Computed values

As measured, NaAl11O17 (P63/mmc) has a Young's modulus of 210 GPa (β-Al2O3), a Poisson's ratio of 0.25 (β-Al2O3), a C11 of 338 GPa (beta alumina, single crystal, inelastic neutron scattering) and a C12 of 143 GPa (beta alumina, single crystal, inelastic neutron scattering). Calculations on beta-alumina (NaAl11O17) with vdW-DF3-opt2 yield a shear modulus of a randomly oriented polycrystal of 69.3 GPa, an isotropic Young's modulus of 181 GPa, a Poisson coefficient ν in the isotropic approximation of 0.306, a C11 of 325 GPa, a C12 of 126 GPa and a C13 of 66.2 GPa.
In experiments on KPb2Cl5 (P21/c), the shear modulus is 11.1 GPa (monoclinic, G55 component) and the Young's modulus is 24.9 GPa (E2, approximate). Calculations on KPb2Cl5 (P21/c) with LDA yield a shear modulus of a randomly oriented polycrystal of 13.6 GPa, an isotropic Young's modulus of 35.8 GPa, a Poisson coefficient ν in the isotropic approximation of 0.316, a C11 of 53.7 GPa, a C12 of 28.1 GPa and a C13 of 26.9 GPa.
Calculations on triclinic cupric tungstate with LAK yield a shear modulus of a randomly oriented polycrystal of 54.6 GPa, an isotropic Young's modulus of 141 GPa, a Poisson coefficient ν in the isotropic approximation of 0.293, a C11 of 185 GPa, a C12 of 103 GPa and a C13 of 106 GPa.
As measured, KCl (Fm-3m) has a shear modulus of 9.4 GPa (295 K, Voigt-Reuss-Hill average of measured elastic constants), a Young's modulus of 25 GPa (cubic, 293 K, polycrystal average from single-crystal data), a Poisson's ratio of 0.28 (rock salt, 298 K, Hill average from single-crystal elastic constants, ultrasonic pulse), a C11 of 41 GPa (single crystal, 308 K, ultrasonic pulse superposition) and a C12 of 7.05 GPa (sylvite, single crystal, 298 K). Calculations on rock-salt KCl (Fm-3m) with revPBE yield a shear modulus of a randomly oriented polycrystal of 7.88 GPa, an isotropic Young's modulus of 19.6 GPa, a Poisson coefficient ν in the isotropic approximation of 0.246, a C11 of 26.7 GPa, a C12 of 6.0 GPa and a C13 of 6.0 GPa.
In experiments on Mg2Pb (Fm-3m), the shear modulus is 28.3 GPa, the Young's modulus is 68.2 GPa, the Poisson's ratio is 0.21, the C11 is 71.7 GPa and the C12 is 22.1 GPa. With vdW-DF-cx, we obtain for antifluorite dimagnesium plumbide a shear modulus of a randomly oriented polycrystal of 26.2 GPa, an isotropic Young's modulus of 63.8 GPa, a Poisson coefficient ν in the isotropic approximation of 0.219, a C11 of 67.2 GPa, a C12 of 23.1 GPa and a C13 of 23.1 GPa.
In the lab, Ta2AlC (P63/mmc) shows a shear modulus of 121 GPa (polycrystal, experiment), a Young's modulus of 292 GPa (polycrystal, experiment) and a Poisson's ratio of 0.2 (211 MAX phase). With AM05, we obtain for 211 MAX phase Ta2AlC a shear modulus of a randomly oriented polycrystal of 133 GPa, an isotropic Young's modulus of 328 GPa, a Poisson coefficient ν in the isotropic approximation of 0.236, a C11 of 364 GPa, a C12 of 123 GPa and a C13 of 136 GPa.
With r2SCAN+D3, we obtain for bismuth orthosilicate (I-43d) a shear modulus of a randomly oriented polycrystal of 57.7 GPa, an isotropic Young's modulus of 136 GPa, a Poisson coefficient ν in the isotropic approximation of 0.181, a C11 of 154 GPa, a C12 of 29.7 GPa and a C13 of 29.7 GPa.
As measured, Mg3Al2Si3O12 (Ia-3d) has a shear modulus of 89 GPa (pyrope, garnet, single crystal, 298 K) and a C44 of 90 GPa (pyrope, garnet, single crystal, 298 K). With r2SCAN, we obtain for Mg3Al2Si3O12 garnet a shear modulus of a randomly oriented polycrystal of 93.8 GPa, a C44 of 92.9 GPa and a C66 of 92.9 GPa.
When BaO (Fm-3m) is measured, the shear modulus is 35.55 GPa (rock salt, single crystal, 298 K, Hill average from single-crystal constants, ultrasonic pulse), the Poisson's ratio is 0.297 (rock salt, 298 K, adiabatic, Hill average of single-crystal constants, ultrasonic pulse), the C11 is 122 GPa (cubic, single crystal, 298 K) and the C12 is 50 GPa (experimental value quoted from Madelung's handbook). Calculations on rock-salt BaO (Fm-3m) with MS2 yield a shear modulus of a randomly oriented polycrystal of 37.0 GPa, an isotropic Young's modulus of 95.4 GPa, a Poisson coefficient ν in the isotropic approximation of 0.288, a C11 of 128 GPa, a C12 of 48.2 GPa and a C13 of 48.2 GPa.
Calculations on rubidium tetrachlorocuprate(II) (Cmce) with PBE+D3 yield a shear modulus of a randomly oriented polycrystal of 7.74 GPa, an isotropic Young's modulus of 20.1 GPa, a Poisson coefficient ν in the isotropic approximation of 0.297, a C11 of 43.5 GPa, a C12 of 12.2 GPa and a C13 of 12.2 GPa.
In experiments on CrN (Fm-3m), the Young's modulus is 400 GPa (298 K). In experiments on CrN (Fm-3m), the Poisson's ratio is 0.22 (film). Calculations on cubic chromium(III) nitride with vdW-DF-cx yield a shear modulus of a randomly oriented polycrystal of 156 GPa, an isotropic Young's modulus of 391 GPa and a Poisson coefficient ν in the isotropic approximation of 0.258.
When Na (Im-3m) is measured, the shear modulus is 2.53 GPa (bcc, 298 K), the Young's modulus is 6.79 GPa (bcc), the Poisson's ratio is 0.361 (Voigt-Reuss-Hill average of measured elastic constants), the C11 is 7 GPa (bcc, single crystal, 298 K) and the C12 is 6.24 GPa (single crystal, 299 K, adiabatic). With PBE, we obtain for bcc elemental sodium a shear modulus of a randomly oriented polycrystal of 2.77 GPa, an isotropic Young's modulus of 7.44 GPa, a Poisson coefficient ν in the isotropic approximation of 0.342, a C11 of 8.8 GPa, a C12 of 7.3 GPa and a C13 of 7.3 GPa.